DFT results

Task: estimate the DFT (PBE) result for orthorhombic LiInSnO₄ (Pmc2₁).
Answer: unit-cell edge length a 3.230 angstrom, b-axis length 5.203 angstrom and unit-cell parameter c 10.45 angstrom

Task: estimate the DFT (PBE) result for FeCoGaAl (P4mm).
Answer: unit-cell edge length a 2.875 angstrom and unit-cell parameter c 5.739 angstrom

Task: estimate the DFT (PBEsol) result for a Sb substitutional on Ni in rhombohedral nickel oxide (R3̄m) (substituted fraction x = 1/14).
Answer: unit-cell edge length a 2.973 angstrom, unit-cell parameter c 7.195 angstrom, average nearest-neighbor distance at the 6-coordinate dopant site 2.264 angstrom and lattice volume change on a per-atom basis 5.052 %

Q: What does DFT (r2SCAN) give for Hf substituting for Nb in TaNbP4 (Cm) (1 in 6)?
A: The unit-cell edge length a is 8.887 angstrom, the b-axis length is 3.291 angstrom, the unit-cell parameter c is 7.571 angstrom, the average nearest-neighbor distance at the 11-coordinate dopant site is 2.802 angstrom and the lattice volume change on a per-atom basis is 0.606 %.

Task: estimate the DFT (r2SCAN) result for monoclinic RuPtGeSi (P2₁).
Answer: unit-cell edge length a 4.777 angstrom, b-axis length 4.814 angstrom, unit-cell parameter c 4.902 angstrom, theoretical density 11.71 g/cm3, average nearest-neighbour interatomic distance 2.528 angstrom and β (conventional cell) 92.67 degrees

Task: estimate the DFT (PBE) result for an Au substitutional on Cu (5-fold site) in tetragonal SrCu₂Sb₂ (P4/nmm) (doped with 12.5% gold).
Answer: unit-cell edge length a 4.587 angstrom, unit-cell parameter c 11.10 angstrom, average nearest-neighbor distance at the 5-coordinate dopant site 2.864 angstrom and lattice volume change on a per-atom basis 2.171 %

Task: estimate the PBE+D3(BJ) result for a Sb substitutional on Nb (next to 3 S and 3 Se) in trigonal Nb₂Mo₂SSe₇ (P3m1) (doped with 16.7% antimony).
Answer: unit-cell edge length a 3.364 angstrom, unit-cell parameter c 25.11 angstrom, average nearest-neighbor distance at the 6-coordinate dopant site 2.719 angstrom and lattice volume change on a per-atom basis 1.985 %

Task: estimate the DFT (r2SCAN) result for As substituting for S (3-fold site) in Ge3C2S2 (P3) (1 in 8).
Answer: unit-cell edge length a 9.770 angstrom, unit-cell parameter c 3.301 angstrom, average nearest-neighbor distance at the 3-coordinate dopant site 2.377 angstrom and lattice volume change on a per-atom basis -0.060 %

Q: What does DFT (PBEsol) give for N substituting for C in 3C-SiC (F-43m) (1 in 16)?
A: The unit-cell edge length a is 4.348 angstrom, the average nearest-neighbor distance at the 4-coordinate dopant site is 1.916 angstrom and the lattice volume change on a per-atom basis is -0.789 %.

Task: estimate the DFT (PBE) result for CoNiGeSi (P21).
Answer: unit-cell edge length a 4.576 angstrom, b-axis length 4.555 angstrom, unit-cell parameter c 4.585 angstrom, theoretical density 7.588 g/cm3, average nearest-neighbour interatomic distance 2.369 angstrom and β (conventional cell) 90.54 degrees

Task: estimate the DFT (PBEsol) result for LiAgF2 (R-3m).
Answer: unit-cell edge length a 2.952 angstrom, unit-cell parameter c 18.63 angstrom, theoretical density 5.412 g/cm3, average nearest-neighbour interatomic distance 2.017 angstrom and separation of the closest pair of atoms 2.007 angstrom

Q: What does DFT (PBEsol) give for a Bi substitutional on Cd (next to 1 Se and 3 Te) in rhombohedral Cd₂SeTe (R3m) (substituted fraction x = 1/14)?
A: The unit-cell edge length a is 4.462 angstrom, the unit-cell parameter c is 22.18 angstrom, the average nearest-neighbor distance at the 4-coordinate dopant site is 2.972 angstrom and the lattice volume change on a per-atom basis is 2.307 %.

Task: estimate the DFT (r2SCAN) result for a Ge substitutional on Al in cubic ThAl₂ (Fd3̄m) (substituted fraction x = 1/16).
Answer: unit-cell edge length a 8.028 angstrom, average nearest-neighbor distance at the 6-coordinate dopant site 2.887 angstrom and lattice volume change on a per-atom basis -0.278 %

Task: estimate the PBE+D3(BJ) result for a Hg substitutional on Ga (site 1 of 4) in trigonal In₃Ga₄AlSe₈ (P3m1) (doped with 8.33% mercury).
Answer: unit-cell edge length a 3.884 angstrom, unit-cell parameter c 32.14 angstrom, average nearest-neighbor distance at the 4-coordinate dopant site 2.699 angstrom and lattice volume change on a per-atom basis 0.201 %

Q: What does DFT (PBEsol) give for a Ru substitutional on Co in cubic TaMoCo₄ (F4̄3m) (substituted fraction x = 1/16)?
A: The unit-cell edge length a is 6.616 angstrom, the average nearest-neighbor distance at the 6-coordinate dopant site is 2.387 angstrom and the lattice volume change on a per-atom basis is 1.638 %.

Q: What does DFT (PBEsol) give for tetragonal YAgTe₂ (P4̄2₁m)?
A: The unit-cell edge length a is 6.923 angstrom, the unit-cell parameter c is 4.702 angstrom, the theoretical density is 6.660 g/cm3, the average nearest-neighbour interatomic distance is 2.887 angstrom and the separation of the closest pair of atoms is 2.861 angstrom.
In the lab, it shows a = 7.149, c = 4.593 Å (low-temperature tetragonal, powder XRD) and a density of 6.45 g/cm³ (tetragonal, AgGdTe2 type, X-ray).

Q: What does DFT (PBE) give for N substituting for O (next to 2 Ru) in Sr2TiRuO6 (P4/mmm) (16.7% N)?
A: The unit-cell edge length a is 5.661 angstrom, the unit-cell parameter c is 3.816 angstrom, the average nearest-neighbor distance at the 2-coordinate dopant site is 1.908 angstrom and the lattice volume change on a per-atom basis is -0.034 %.

Task: estimate the DFT (PBEsol) result for orthorhombic RuNiGe₂ (Pmc2₁).
Answer: unit-cell edge length a 3.128 angstrom, b-axis length 6.159 angstrom, unit-cell parameter c 5.723 angstrom, theoretical density 9.187 g/cm3, average nearest-neighbour interatomic distance 2.383 angstrom and separation of the closest pair of atoms 2.354 angstrom

Task: estimate the DFT (r2SCAN) result for orthorhombic Ga₃Al₂AsSb₄ (Imm2).
Answer: unit-cell edge length a 4.293 angstrom, b-axis length 4.298 angstrom and unit-cell parameter c 30.11 angstrom

Task: estimate the DFT (PBE) result for a Cl substitutional on O (next to 4 Be) in orthorhombic Be₃CuO₄ (Amm2) (substituted fraction x = 1/16).
Answer: unit-cell edge length a 2.793 angstrom, b-axis length 6.772 angstrom, unit-cell parameter c 7.531 angstrom, average nearest-neighbor distance at the 4-coordinate dopant site 2.170 angstrom and lattice volume change on a per-atom basis 5.219 %

Task: estimate the DFT (PBE) result for monoclinic Sc₂InAl₂N₅ (Cm).
Answer: unit-cell edge length a 10.25 angstrom, b-axis length 3.085 angstrom, unit-cell parameter c 7.661 angstrom, theoretical density 5.091 g/cm3, average nearest-neighbour interatomic distance 2.090 angstrom and β (conventional cell) 117.7 degrees

Q: What does DFT (PBEsol) give for hexagonal Mg₂Pd₃O₈ (P6₃mc)?
A: The unit-cell edge length a is 6.075 angstrom and the unit-cell parameter c is 9.042 angstrom.

Q: What does DFT (PBEsol) give for CaBGeP (P4/nmm)?
A: The unit-cell edge length a is 3.986 angstrom, the unit-cell parameter c is 8.966 angstrom, the theoretical density is 3.602 g/cm3, the average nearest-neighbour interatomic distance is 2.231 angstrom and the separation of the closest pair of atoms is 1.891 angstrom.

Q: What does DFT (PBEsol) give for Ta substituting for Mo in TiMoAg2Al4 (P4/mmm) (1 in 4)?
A: The unit-cell edge length a is 4.471 angstrom, the unit-cell parameter c is 6.271 angstrom, the average nearest-neighbor distance at the 8-coordinate dopant site is 2.735 angstrom and the lattice volume change on a per-atom basis is 0.882 %.

Q: What does DFT (r2SCAN) give for an As substitutional on Se in rhombohedral Zn₂SeTe (R3m) (substituted fraction x = 1/7)?
A: The unit-cell edge length a is 4.151 angstrom, the unit-cell parameter c is 20.49 angstrom, the average nearest-neighbor distance at the 4-coordinate dopant site is 2.397 angstrom and the lattice volume change on a per-atom basis is -0.483 %.

Q: What does DFT (PBEsol) give for cubic RuCoNiAl (F4̄3m)?
A: The unit-cell edge length a is 5.745 angstrom.

Q: What does DFT (PBE) give for Ni substituting for Zn in MgZnO2 (R3m) (1 in 7)?
A: The unit-cell edge length a is 3.259 angstrom, the unit-cell parameter c is 15.97 angstrom, the average nearest-neighbor distance at the 4-coordinate dopant site is 1.998 angstrom and the lattice volume change on a per-atom basis is -0.297 %.

Q: What does DFT (PBEsol) give for tetragonal RbCuO (I4/mmm)?
A: The unit-cell edge length a is 9.420 angstrom and the unit-cell parameter c is 5.792 angstrom.
Experimentally, RbCuO (I4/mmm) has a = 9.541, c = 5.812 Å (diffraction).

Task: estimate the DFT (PBEsol) result for a (10-10) film of Sr (about 7 Å thick).
Answer: unit-cell edge length a 4.175 angstrom, b-axis length 6.923 angstrom, average nearest-neighbour interatomic distance 4.062 angstrom and thickness excluding van der Waals radii 4.788 angstrom

Q: What does PBE+D3(BJ) give for a substitutional P dopant in trigonal tellurium (P3₁21) (doped with 5.56% phosphorus)?
A: The unit-cell edge length a is 4.356 angstrom, the unit-cell parameter c is 5.743 angstrom, the average nearest-neighbor distance at the 2-coordinate dopant site is 2.570 angstrom and the lattice volume change on a per-atom basis is -2.011 %.

Task: estimate the DFT (PBE) result for a Cu substitutional on Zn in CsCl-type MnZn (substituted fraction x = 1/16).
Answer: unit-cell edge length a 3.015 angstrom, average nearest-neighbor distance at the 8-coordinate dopant site 2.591 angstrom and lattice volume change on a per-atom basis -0.533 %

Task: estimate the DFT (PBEsol) result for a Ga substitutional on Sb in cubic Ti₄Sb₃ (I4̄3d) (substituted fraction x = 1/12).
Answer: unit-cell edge length a 8.070 angstrom, average nearest-neighbor distance at the 8-coordinate dopant site 2.714 angstrom and lattice volume change on a per-atom basis -1.333 %